Simulation summary

PET-OMat-S (machine-learned potential) predicts that rhombohedral ordered Ga₀.₅Al₀.₅Sb [R3m] has a shear modulus (Hill average) of 29.40 GPa, a Young's modulus (Hill average) of 73.26 GPa, an elastic constant C11 of 92.33 GPa, an elastic constant C12 of 28.71 GPa, an elastic constant C13 of 23.07 GPa and an elastic constant C33 of 98.00 GPa. EAM (force field) predicts that orthorhombic Fe-Pt-Pd-Ni compound FePtPd₂Ni₄ [Pmm2] has a shear modulus (Hill average) of 50.97 GPa and a Young's modulus (Hill average) of 138.9 GPa. r2SCAN gives spinel MnO₂ (remark: not the ground state) a shear modulus (Hill average) of 75.38 GPa, a Young's modulus (Hill average) of 185.9 GPa, an elastic constant C11 of 187.1 GPa, an elastic constant C12 of 80.63 GPa, an elastic constant C44 of 95.15 GPa and a largest spin moment on one atom of 2.923 μB. As measured, MnO2 (rutile, P42/mnm) has an ordered moment of 2.34 μB (for Mn, neutron scattering). SevenNet-0 (machine-learned potential) gives rhombohedral Ru-Pt-Ag-Al compound Ru₂PtAgAl₄ [R3̄m] a shear modulus (Hill average) of 33.85 GPa, a Young's modulus (Hill average) of 95.26 GPa, an elastic constant C11 of 220.4 GPa, an elastic constant C12 of 151.2 GPa, an elastic constant C13 of 141.5 GPa and an elastic constant C33 of 229.4 GPa. PET-OMat-S (machine-learned potential) gives trigonal Mn-Co-Pt compound Mn₂Co₅Pt₃ [P3m1] a shear modulus (Hill average) of 67.35 GPa, a Young's modulus (Hill average) of 179.5 GPa, an elastic constant C11 of 327.3 GPa, an elastic constant C12 of 99.43 GPa, an elastic constant C13 of 107.8 GPa and an elastic constant C33 of 324.3 GPa. PET-OMat-S (machine-learned potential) gives L12 Ni₃Pd a shear modulus (Hill average) of 79.97 GPa, a Young's modulus (Hill average) of 210.1 GPa, an elastic constant C11 of 255.4 GPa, an elastic constant C12 of 153.9 GPa, an elastic constant C44 of 108.5 GPa and a Poisson's ratio (Hill average) of 0.314. MACE-MPA-0+D3(BJ) (machine-learned potential) predicts that tetragonal TiSiO₄ [I4₁md] has a shear modulus (Hill average) of 143.1 GPa, a Young's modulus (Hill average) of 362.1 GPa, an elastic constant C11 of 493.5 GPa, an elastic constant C12 of 38.61 GPa, an elastic constant C13 of 181.9 GPa and an elastic constant C33 of 582.2 GPa. SevenNet-l3i5 (machine-learned potential) gives monoclinic CdSnSi₂O₆ [C2/c] a shear modulus (Hill average) of 36.80 GPa, a Young's modulus (Hill average) of 96.76 GPa, a Poisson's ratio (Hill average) of 0.315, a longitudinal speed of sound in a polycrystal of 5.347 km/s, a transverse speed of sound in a polycrystal of 2.780 km/s and an elastic Debye temperature of 390.3 K. PBEsol predicts that In2AlP2As [P3m1] (on the lattice of In2GaP2As) has a shear modulus (Hill average) of 33.22 GPa, a Young's modulus (Hill average) of 85.73 GPa, an elastic constant C11 of 118.8 GPa, an elastic constant C12 of 45.62 GPa and an elastic constant C13 of 38.52 GPa. MACE-MPA-0 (machine-learned potential) gives tetragonal SrTi₂SnO₆ (strontium titanium tin oxide) [P4/mmm] a shear modulus (Hill average) of 91.85 GPa, a Young's modulus (Hill average) of 235.4 GPa, an elastic constant C11 of 303.9 GPa, an elastic constant C12 of 113.7 GPa, an elastic constant C13 of 115.4 GPa and an elastic constant C33 of 317.9 GPa. PET-OMat-S (machine-learned potential) predicts that TaCd3 [Pm-3m] has a shear modulus (Hill average) of 46.44 GPa, a Young's modulus (Hill average) of 120.6 GPa, an elastic constant C11 of 137.9 GPa, an elastic constant C12 of 80.27 GPa, an elastic constant C44 of 63.94 GPa and a Poisson's ratio (Hill average) of 0.298. SevenNet-l3i5+D3(BJ) (machine-learned potential) predicts that triclinic HfTiSi₂N₄O₂ [P1] has a shear modulus (Hill average) of 58.67 GPa and a Young's modulus (Hill average) of 147.5 GPa. PET-OMat-S+D3(BJ) (machine-learned potential) predicts that In4PAs2Sb [Amm2] has a shear modulus (Hill average) of 23.94 GPa, a Young's modulus (Hill average) of 62.16 GPa, a highest zone-centre vibration of the computed cell of 293.3 cm⁻¹ and an energy relative to the Pmm2 order of 10.89 meV/atom. SevenNet-0 (machine-learned potential) gives orthorhombic ordered W₀.₅Mo₀.₅O₂ [Pnc2] (remark: doubtful: it relaxed to a cell whose proportions differ from the given one's by over 8%) a shear modulus (Hill average) of 47.67 GPa, a Young's modulus (Hill average) of 130.4 GPa, a Poisson's ratio (Hill average) of 0.368, a longitudinal speed of sound in a polycrystal of 5.456 km/s, a transverse speed of sound in a polycrystal of 2.496 km/s and an elastic Debye temperature of 361.5 K. Stillinger-Weber (force field) predicts that orthorhombic Hg₃S₂Se [Imm2] has a shear modulus (Hill average) of 22.23 GPa, a Young's modulus (Hill average) of 59.60 GPa, a Poisson's ratio (Hill average) of 0.341, a longitudinal speed of sound in a polycrystal of 3.411 km/s, a transverse speed of sound in a polycrystal of 1.677 km/s and an elastic Debye temperature of 189.1 K. MACE-MPA-0 (machine-learned potential) predicts that tetragonal SrSnNb₂O₆ (strontium tin niobium oxide) [P4/mmm] has a shear modulus (Hill average) of 50.88 GPa, a Young's modulus (Hill average) of 139.8 GPa, an elastic constant C11 of 326.7 GPa, an elastic constant C12 of 117.6 GPa, an elastic constant C13 of 119.2 GPa and an elastic constant C33 of 293.7 GPa. Stillinger-Weber (force field) predicts that orthorhombic Cd₂Hg₂ZnTe₅ (cadmium mercury zinc telluride) [Imm2] has a shear modulus (Hill average) of 17.42 GPa, a Young's modulus (Hill average) of 46.22 GPa, a Poisson's ratio (Hill average) of 0.327, a longitudinal speed of sound in a polycrystal of 3.164 km/s, a transverse speed of sound in a polycrystal of 1.605 km/s and an elastic Debye temperature of 167.6 K. PET-MAD-S 1.6 (machine-learned potential) gives Th3Al2 [P4/mbm] a shear modulus (Hill average) of 21.12 GPa, a Young's modulus (Hill average) of 56.32 GPa, an elastic constant C11 of 105.2 GPa, an elastic constant C12 of 37.35 GPa, an elastic constant C13 of 56.95 GPa and an elastic constant C33 of 52.28 GPa. rigid-ion Morse (force field) predicts that Zn2SnGeO6 [R3] has a shear modulus (Hill average) of 108.9 GPa, a Young's modulus (Hill average) of 278.5 GPa, an elastic constant C11 of 362.2 GPa, an elastic constant C12 of 133.1 GPa, an elastic constant C13 of 133.7 GPa and an elastic constant C33 of 364.0 GPa. MACE-MPA-0 (machine-learned potential) predicts that BeMg2O3 [Imm2] has a shear modulus (Hill average) of 64.78 GPa and a Young's modulus (Hill average) of 167.7 GPa. Stillinger-Weber (force field) gives trigonal Zn₆S₃Se₂Te [P3m1] a shear modulus (Hill average) of 35.63 GPa, a Young's modulus (Hill average) of 94.93 GPa, an elastic constant C11 of 157.6 GPa, an elastic constant C12 of 76.15 GPa, an elastic constant C13 of 62.86 GPa and an elastic constant C33 of 134.7 GPa. MACE-MPA-0 (machine-learned potential) predicts that Ti3NbC4 [R-3m] has a shear modulus (Hill average) of 196.9 GPa, a Young's modulus (Hill average) of 478.6 GPa, an elastic constant C11 of 530.5 GPa, an elastic constant C12 of 143.5 GPa, an elastic constant C13 of 166.6 GPa and an elastic constant C33 of 510.3 GPa. In the lab, Ti0.75Nb0.25C (alloy, Fm-3m) shows a Young's modulus of 497 GPa (nanoindentation). EAM (force field) predicts that CuAl3 [Cmmm] has a shear modulus (Hill average) of 60.24 GPa, a Young's modulus (Hill average) of 160.5 GPa, a Poisson's ratio (Hill average) of 0.333, a longitudinal speed of sound in a polycrystal of 7.475 km/s, a transverse speed of sound in a polycrystal of 3.745 km/s and an elastic Debye temperature of 519.3 K. CHGNet 0.3.0 (machine-learned potential) gives rhombohedral HfGeO₄ [R3̄m] a shear modulus (Hill average) of 58.57 GPa, a Young's modulus (Hill average) of 162.1 GPa, an elastic constant C11 of 371.4 GPa, an elastic constant C12 of 213.6 GPa, an elastic constant C13 of 234.0 GPa and an elastic constant C33 of 216.0 GPa.